orthorhombic GaAlPd₂Mg₆ [No. 25], uniaxial [010] strain of +1% by r2SCAN → volume 19 Å³/atom
tetragonal Ni₄PdPtFe₂ [No. 123] by EAM (force field) → VRH shear modulus G 56.17 GPa, Hill-averaged Young's modulus 151.2 GPa, elastic stiffness constant C11 202.8 GPa, elastic stiffness constant C12 149.8 GPa, elastic stiffness constant C13 143.2 GPa, elastic stiffness constant C33 193.5 GPa
L21 SnCuNi₂, biaxial ε∥ = -3%, (111) plane by HSEsol → volume 12 Å³/atom; vs measured: unstrained SnCuNi2 (Fm-3m): volume 13.05 Å³/atom (diffraction)
rhombohedral Al₄As₃Sb [No. 160], uniaxial [0001] strain of -1% by LAK → theoretical E_gap 1.3 eV
NbW5Mo [Fmm2], -1% biaxial strain in the (010) plane by HSE03 → density of states within about 0.2 eV of the Fermi energy 0.345 states/eV per atom
monoclinic Ni₂CoWMoSi₄ [No. 5], 4 GPa by r2SCAN → theoretical E_gap 0.0 eV
hexagonal cesium vanadium trichloride (CsVCl₃) [No. 194], biaxial ε∥ = +1%, (0001) plane by PBEsol (remark: doubtful: the run may have ended in a false, metastable or unconverged electronic or spin state) → highest spin magnetic moment among all atomic sites 1.867 μ_B, strain energy per atom 0.072 meV atom⁻¹, average of the two in-plane principal stresses (tension taken as positive) 0.386 GPa; vs measured: unstrained CsVCl3 (CsNiCl3 type, P63/mmc): ordered moment 1.9 μB (single crystal, for V, extrapolated to 0 K)
Hf2VC2N [Imm2] by PET-MAD-S 1.6 (machine-learned potential) → bulk modulus B0 246 GPa